Computed values

r2SCAN+rVV10 gives the reaction Ga-O + HF → Ga-F + H-O of one molecule with one Ga-O bond in Ga2O3 with an amorphous structure (at one 2.01 Å bond picked as typical, with the attacked Ga bonded to 6 O, and the leaving O to 3 Ga at angles of 107° and 131° to the bond) (remark: this method missed its lab check on reaction energies; a learned potential made the glass; other bonds change too; the search is unsure in glasses with a metal; the molecule falls apart with no barrier; the attacked bond doesn't fully break) a reaction free energy (25 °C, 1 bar of each gas) of 0.09 eV, a reaction free energy (400 °C, 1 bar of each gas) of 0.68 eV and a reaction free energy (900 °C, 1 bar of each gas) of 1.44 eV.
TASK gives an O vacancy near the interface of amorphous La2O3 on amorphous HfO2 (5.7 Å into the amorphous La2O3 from interface 1, at a site bonded to 4 La) (remark: one site in one model; a metastable level in HSE06; the glass itself may hold the carrier; not converged with the cell's size; the same calculation in HSE06 missed its lab check) a Fermi level above the amorphous La2O3 VBM at which charge states 0 and -1 have equal formation energy of 3.86 eV.
LAK on r2SCAN geometries predicts that an O atom (neighbours Ga at 1.81 Å (which has 4 O), Ga at 1.86 Å (4 O), In at 2.12 Å (6 O); 2.06 Å from the defect) at an O vacancy (charge +2; the missing O was bonded to 1 In and 2 Ga; nearest metals Ga at 2.3 Å, Ga at 2.4 Å, In at 2.6 Å, Zn at 2.8 Å and Ga at 3.1 Å) in amorphous In-Ga-Zn oxide (In:Ga:Zn = 2:3:1) (remark: such values missed their lab check; a learned potential made the glass; includes a lasting rearrangement of the glass) has a C_Q (e²qQ/h) of ¹⁷O of 4.61 MHz and a quadrupolar asymmetry of 0.54.
r2SCAN predicts that an excess hydrogen atom in a-Ta75Si25 (in one cell, at the most stable site, with nearby atoms Ta 1.96, Ta 1.97, Ta 1.98, Ta 2.09 Å away) (remark: a learned potential made the glass) has a vibrational frequency ν_min of H (lowest of 3 modes, fixed host) of 970 1/cm, a frequency of the second-lowest of the three hydrogen vibrational modes with the host held fixed of 1207 1/cm and a ν_max of the three H modes (host fixed) of 1271 1/cm.
r2SCAN on r2SCAN+rVV10 geometries predicts that a surface In atom (bonded to 5 O; 1.5 Å below the adsorbate-free surface's top heavy atom) beside the adsorbed product of the step O-Sn(NMe2)3* + H2O → O-Sn(NMe2)2(OH)* + HNMe2 (earlier: Sn(NMe2)4 binds at O-H and loses NMe2 as HNMe2) on OH-terminated bixbyite In2O3(111) with a bridging OH density of 3.4 nm⁻² (coverage 0.56 per nm²) (remark: the product may have lower forms) has a ground-state q_Bader(In) of 1.88 e and an In Bader charge (core-hole state, incl. hole charge) of 2.28 e.
HSE06 gives Al on Ga's site next to a vacancy of Ga in wurtzite GaN [P63mc] (net spin 1 μB at charge -2 and 0 μB at charge -3) (remark: such values missed their lab check) an E_rel (q = -2, from the q = -3 geometry) of 0.56 eV, a mean number of phonons emitted (Huang–Rhys factor) on relaxing in charge state -2 from the charge -3 geometry of 13, an effective harmonic phonon energy of the q = -2 potential energy curve in the -2/-3 configuration coordinate diagram of 37 meV, an E_rel (q = -3, from the q = -2 geometry) of 0.65 eV, a mean number of phonons emitted (Huang–Rhys factor) on relaxing in charge state -3 from the charge -2 geometry of 14 and an effective harmonic phonon energy of the q = -3 potential energy curve in the -2/-3 configuration coordinate diagram of 41 meV.
B3LYP-D4/C-PCM predicts that acid-hydrolytic Ge-H bond rupture in the Ge(SiH3)3-H cluster of SiGe with H3O⁺ in water (3 further explicit waters, etchant at 1 mol/L, direct path with no adduct) (remark: this method missed its lab check; ωB97M-V's barriers for Ge and SiGe are far above those from measured etch rates) has a G(top) − G(bottom) at 25 °C for the two points that set the ωB97M-V barrier of 146.9 kJ/mol.
rev-vdW-DF2 predicts that the band of the bend of OH bonded to Hf and Si (one mode per cell) at the reacting site after the step Hf-O-H* + GaMe3 → Hf-O-GaMe2* + CH4 (earlier: HfCl4 binds at O-H and loses Cl as HCl, then H2O replaces the grafted group's Cl with OH, releasing HCl (three times)) on (101)-oriented alpha-cristobalite SiO2 with 4.9 Q3 Si-OH surface sites per nm² (1.6 nm² cell) (remark: such values missed their lab check in r2SCAN+rVV10; the product may have lower forms) has a harmonic frequency ω of 961 1/cm.
r2SCAN gives ZrO2 [P21/c] (baddeleyite structure, axes a < b < c, β = 99°) a lattice parameter a of 5.154 Å, a b lattice parameter of 5.225 Å, a c lattice constant of 5.331 Å and a lattice angle β of 99.40 °. Experiment gives it a = 5.145, b = 5.208 Å (monoclinic (baddeleyite), on the paper's own axes).
rev-vdW-DF2 gives the reaction SiH2Cl2* → SiHCl2* + H* on Si-terminated MnP-type RhSi(011) (axes b < a < c) precovered with 4.4 PF3 per nm² (1.58 nm² cell) (remark: this method missed its lab check on clean surfaces' barriers) an activation energy from the adsorbed reactant of 0.45 eV, a reverse activation energy relative to the separately adsorbed products of 0.58 eV and an E_TS − E(gas-phase reactant) of 0.14 eV.
B2GP-PLYP-D3(BJ)//ωB97X-D3(BJ) predicts that the gas-phase dissociative ionization e⁻ + SeH(hmds) → Se(hmds)⁺ + H + 2 e⁻ (hmds: bis(trimethylsilyl)amido) (remark: not checked against measurements; a ground state's spin is unsure) has a thermochemical onset at 0 K of 10.09 eV.
PBEsol on r2SCAN geometries predicts that an added Hf atom in a-Si3N4 (charge +1, Fermi level at mid-gap, mean over cells' lowest sites) (remark: not checked against measurements; a learned potential made the glass; the guest binds to a flaw of the glass in some cells; charge or spin leaves the guest in some cells; this method may prefer other sites) has a solution energy with bulk hafnium as the reference state of 0.14 eV and a solution energy with a gas-phase Hf atom as reference of -6.92 eV.
LAK on r2SCAN geometries gives an O atom (bonded to 2 In and 2 Zn; 3.04 Å from the defect) at an O vacancy with one H 2.0 Å away (charge -1; as H on metal; the missing O was bonded to 3 In and 1 Zn; the metals nearest to the vacant site are Zn at 1.5 Å, In at 2.0 Å, In at 2.3 Å, In at 2.8 Å and In at 3.0 Å) in a-InZnO (In:Zn = 1:1) (remark: such values missed their lab check; a learned potential made the glass; it may ionize in a larger cell; metals trap two of the electrons, and in HSE06 such forms are almost never as stable as charge +1) a C_Q (e²qQ/h) of ¹⁷O of 2.65 MHz.
HSE06 gives a Ge_Al-C_N pair in AlN (aluminium nitride) (charge -1, spin 1/2, about Cs symmetry, nucleus: Ge with 1 C at 1.91 Å and 3 N at 2.02 to 2.05 Å, part of the defect and with the most spin) (remark: this charge is never the stable one; the isotropic part lacks core polarization) a ⁷³Ge hyperfine principal value A_1 (ordered by increasing magnitude) of -494 MHz, a principal HFCC A(⁷³Ge), intermediate in magnitude of -495 MHz and a germanium-73 hyperfine interaction along the principal axis of strongest coupling of -525 MHz.
HSE06 (relaxed in HSE06) + transition-state theory with r2SCAN prefactors gives O-vacancy defect in an a-In-Ga-O film composition of In:Ga = 1:2 (atomic) (mean over sites) (remark: a learned potential made the glass; not checked against measurements; leaves out hops that are too fast for the theory, which lowers the mean) an order of magnitude (log10) of the per-second rate of the vacancy's lowest-barrier move at 100 °C, charge state +2 of 2.5, an order of magnitude (log10) of the per-second rate of the vacancy's lowest-barrier move at 250 °C, charge state +2 of 5.3 and an order of magnitude (log10) of the per-second rate of the vacancy's lowest-barrier move at 400 °C, charge state +2 of 7.0.
rev-vdW-DF2 predicts that the reaction H2* + Cl* → HCl* + H* on Al-terminated RuAl(100) precovered with 5.6 Cl per nm² (1.07 nm² cell) (remark: the search may have missed a lower arrangement of the layer) has a stretched H–H distance of the dissociating bond in the transition state of 2.08 Å, a hydrogen-chlorine distance in the activated complex (bond being formed) of 1.33 Å, a transition-state imaginary-mode wavenumber with immobile slab atoms, sign dropped of 349 1/cm, a Q_ads^TS (Bader, net) of -0.75 e and a ZPE(TS) − ZPE(reactant state) of -0.02 eV.